We ran DFT-PBEsol on Ti2NbN3 in Cmcm and found that its density is 6.558 g/cm³, its mean distance to the nearest neighbour is 2.104 Å, its lattice constant a is 4.274 Å, its lattice constant b is 12.78 Å and its lattice constant c is 4.276 Å. We ran DFT-PBEsol on Sn2SSe in #166 (R-3m site ordering, fraction of unlike pairs = 38%) and found that its density is 5.795 g/cm³, its mean distance to the nearest neighbour is 2.907 Å, its lattice constant a is 4.136 Å and its lattice constant c is 80.87 Å. We ran DFT-PBEsol on rock-salt CdTe in Fm-3m and found that its density is 7.348 g/cm³, its mean distance to the nearest neighbour is 3.004 Å, its lattice constant a is 6.009 Å and its mean distance from the Cd site to its 6 nearest neighbours is 3.004 Å. In experiments on CdTe (cubic, F-43m), the density is 5.87 g/cm³ (300 K). When SrPbZrOsO6 in #82 is calculated with DFT-PBEsol, the density is 8.530 g/cm³, the mean distance to the nearest neighbour is 2.127 Å, the lattice constant a is 5.674 Å, the lattice constant c is 8.130 Å and the mean distance from the Os site to its 6 nearest neighbours is 1.989 Å. When Ba2ZnTeO6 in Fm-3m is calculated with DFT-PBEsol, the density is 6.934 g/cm³, the mean distance to the nearest neighbour is 2.154 Å, the lattice constant a is 8.143 Å and the mean distance from the Te site to its 6 nearest neighbours is 1.952 Å. We ran DFT-PBE on BaCaTi2O6 in I4mm and found that its density is 4.603 g/cm³, its mean distance to the nearest neighbour is 2.014 Å, its lattice constant a is 5.495 Å and its mean distance from the Ca site to its 12 nearest neighbours is 2.839 Å. When B2 TiPt in Pm-3m is calculated with DFT-PBE, the density is 12.56 g/cm³, the mean distance to the nearest neighbour is 2.753 Å, the lattice constant a is 3.179 Å and the mean distance from the Pt site to its 8 nearest neighbours is 2.753 Å. In the lab, it shows a = 3.192 Å (diffraction). We ran r2SCAN+D3(BJ) on CdSc2SnO6 in #164 and found that its density is 5.389 g/cm³, its mean distance to the nearest neighbour is 2.043 Å, its lattice constant a is 3.448 Å, its lattice constant c is 12.48 Å and its mean distance from the Sc site to its 4 nearest neighbours is 2.007 Å. When cubic Pb2LuNbO6 is calculated with DFT-PBEsol, the density is 9.179 g/cm³, the mean distance to the nearest neighbour is 2.182 Å, the lattice constant a is 8.258 Å and the mean distance from the Lu site to its 6 nearest neighbours is 2.154 Å. When IrCu3 in #225 is calculated with DFT-PBE, the density is 12.47 g/cm³, the mean distance to the nearest neighbour is 2.549 Å, the lattice constant a is 5.886 Å and the mean distance from the Ir site to its 8 nearest neighbours is 2.549 Å. We ran DFT-PBEsol on AuSbTe2 in #156 and found that its density is 6.905 g/cm³, its mean distance to the nearest neighbour is 2.768 Å, its lattice constant a is 4.564 Å and its mean distance from the Sb site to its 4 nearest neighbours is 2.996 Å. We ran DFT-PBEsol on Cs2AgSbCl6 in #123 (P4/mmm site ordering, fraction of unlike pairs = 33%) and found that its density is 3.889 g/cm³ and its mean distance to the nearest neighbour is 2.788 Å. When chalcopyrite MgGeAs2 is calculated with DFT (r2SCAN), the density is 4.157 g/cm³, the mean distance to the nearest neighbour is 2.482 Å, the lattice constant a is 5.957 Å, the lattice constant c is 11.11 Å and the mean distance from the Mg site to its 4 nearest neighbours is 2.612 Å. We ran PBE+D3(BJ) on TaSn2Te6 in #164 and found that its density is 7.602 g/cm³, its mean distance to the nearest neighbour is 2.912 Å, its lattice constant a is 3.917 Å, its lattice constant c is 19.46 Å and its mean distance from the Te site to its 3 nearest neighbours is 2.917 Å. We ran DFT-PBEsol on Zn4VN4 in #215 and found that its density is 5.913 g/cm³, its mean distance to the nearest neighbour is 1.995 Å, its lattice constant a is 4.695 Å and its mean distance from the Zn site to its first shell of neighbours is 2.163 Å. When InBN2 in P-4m2 is calculated with DFT-PBE, the density is 6.260 g/cm³, the mean distance to the nearest neighbour is 1.792 Å, the lattice constant a is 2.946 Å, the lattice constant c is 4.697 Å and the mean distance from the B site to its 4 nearest neighbours is 1.679 Å.